DFT results

Formula & Symmetry & Case & lab value & Method & Remark & Result \\
\hline
wurtzite BP & - & - & BP (F-43m): smallest direct gap = 4.25 eV (film, photo- and electroreflectance); BP (cubic, F-43m): density = 2.97 g/cm³ (theoretical density) & HSE & - & calculated least direct gap 3.62 eV; density 3.00 g/cm³; energy above competing phases 13 meV/atom \\
Ba2PdTe & R-3m & - & - & r²SCAN+rVV10 & without LO-TO splitting & highest zone-center phonon 115 cm⁻¹ \\
CsSrAsO4 & P21/m & - & - & r²SCAN & - & volume 20 Å³ per atom \\
CsLi2Cl3 & Pbcn & - & - & r²SCAN+rVV10 & - & volume 25 Å³ per atom \\
Na3AlP2 & Ibam & temperature: 300 & - & Boltzmann equation in PET-MAD, on a structure that the potential relaxed and DFT didn't & - & share of the lattice thermal conductivity that is tunnelling between modes at 300 K by the Boltzmann equation in a learned potential 23 %; share of the heat-carrying phonons' scattering that is by four-phonon collisions at 300 K by the Boltzmann equation in a learned potential 17 %; free path beyond which half of the heat is carried at 300 K by the Boltzmann equation in a learned potential 3.1 nm \\
Na2CaPt & Cmcm & - & - & r²SCAN, for the best-conducting or the mean polarisation & - & energy of the lowest plasmon for the best-conducting or the mean polarisation 7.22 eV \\
RbSn2F5 & I4/mmm & - & - & HSE & - & calculated band gap 4.2 eV \\
Tm2O2Se & I4/mmm & - & - & r²SCAN & - & volume 17 Å³ per atom \\
BaSi5 & P6/mmm & - & - & GGA-PBEsol & - & density 4.04 g/cm³; states at Fermi level 0.28 per eV per atom \\
In2AlF9 & P321 & - & - & r²SCAN & - & density 3.85 g/cm³; energy above competing phases 26 meV/atom; cohesive energy 4.49 eV/atom \\
LiCo2FeO6 & P1 & - & - & r²SCAN+U & - & calculated least direct gap 1.34 eV \\
Gd2SnS2I4 & P-3m1 & - & - & r²SCAN+rVV10 & - & volume 35 Å³ per atom \\
KBaSb2O6 & Fm-3m & - & - & GGA-PBEsol & - & resistivity at 300 K of a square wire 8 nm wide 77.7 μΩ cm \\
Ga13Sb10H3Te3 & Cm & - & - & r²SCAN with spin-orbit coupling & - & spin splitting at the valence edge in r2SCAN 15 meV; Rashba coefficient of the valence edge in r2SCAN 1.02 eV Å; share of the valence edge's spins on one axis in r2SCAN 100 %; overall share of the valence edge's spins on one axis in r2SCAN 99 %; spin splitting at the conduction edge in r2SCAN 7 meV \\
KCu2S2 & C2/m & wavelength: 633, thickness: 10 & - & PBE, from the optical spectrum & - & plasma energy of the free electrons 2.11 eV \\
GaOBr & Pmmn & - & - & r²SCAN & - & formation energy -1.5 eV per atom \\
Sn2SeS & Pmc21 & - & - & r²SCAN & - & hole mass in the heaviest direction 1.32 mₑ; holes' distance to the next band at their edge 0.55 eV; electrons' least distance to the next band, among the states near their edge 0.60 eV; holes' least distance to the next band, among the states near their edge 0.21 eV; mean electron mass within the layers in r2SCAN 0.18 mₑ \\
Lu4B6O15 & R3 & - & - & r²SCAN & - & electronic permittivity 2.66; lowest optical vibration at Γ 58 cm⁻¹; highest vibration at Γ, with the longitudinal shift 1415 cm⁻¹ \\
MgAl2Te4 & R-3m & - & - & r²SCAN+rVV10 & - & hole mass in the lightest direction 1.15 mₑ; density-of-states mass of the holes 5.75 mₑ; holes' distance to the next band at their edge 0.18 eV; holes' least distance to the next band, among the states near their edge 0.00 eV; distance from the holes' edge to the other spin's 0.00 eV \\
α-ZnP2 & P43212 & - & band gap = 2.1 eV (single crystal, indirect gap) & HSE & - & calculated band gap 2.1 eV \\
Pd2AgAu & I4/mmm & - & - & r²SCAN & - & formation energy -0.1 eV per atom \\
rhombohedral Al4C3 & - & - & - & r²SCAN & - & magnetic moment 0.0 μB per atom \\
Sc2AlB2 & P63/mmc & - & - & r²SCAN+rVV10 & - & magnetic moment 0.0 μB per atom \\
CsFeI4 & I-4 & - & - & HSE & - & calculated band gap 2.5 eV \\
KHgSb & P63/mmc & - & - & r²SCAN & - & formation energy -0.5 eV per atom \\
Pd3Sb & Cmcm & - & - & r²SCAN & - & magnetic moment 0.0 μB per atom \\
Ca(N3)2 & Ccce & - & - & r²SCAN & - & electronic permittivity 2.89; lowest optical vibration at Γ 70 cm⁻¹; highest vibration at Γ, with the longitudinal shift 2282 cm⁻¹ \\
MnPtI6 & R-3 & - & - & r²SCAN+U & - & electron effective mass 1.47 electron masses \\
LiMg2Ga2 & P4/m & - & - & r²SCAN & - & width of the hyperbolic range of photon energy 0.00 eV; chroma C* 2; lightness L* 87; redness a* 1; yellowness b* -1; least plasma energy over polarisations 5.92 eV \\
BaNi2P4 & Immm & - & - & r²SCAN & - & highest vibration at Γ, without the longitudinal shift 459 cm⁻¹; lowest optical vibration 85 cm⁻¹; root-mean-square frequency of the vibrations 265 cm⁻¹ \\
1T-LiTiS2 & P-3m1 & wavelength: 633, thickness: 10 & - & GGA-PBE & - & yellowness b* 16; chroma C* 19; share of sunlight that a flat surface absorbs 64 %; share of daylight that a film 10 nm thick passes 67 %; width of the hyperbolic range of photon energy 0.47 eV \\
LiCeNSe & P4/nmm & - & - & r²SCAN+D4 & - & magnetic moment 0.0 μB per atom \\